Calculated properties

Calculations on VWSi (space group F-43m) with r²SCAN yield a magnetization M of 0.38 μB per atom.
Calculations on c-BN with GGA-PBE yield a V/N of 6.0 Å³/atom. Measurements on BN (F-43m) find a volume of 5.91 Å³/atom (diffraction).
With GGA-PBE, we obtain for ordered Hf0.5Zr0.5N (space group P-6m2) a V/N of 11.9 Å³/atom.
Calculations on CaLi (space group Pm-3m) with GGA-PBEsol yield a λ_ep of 0.179 and a conduction-electron mean free path at room temperature of 17.84 nm.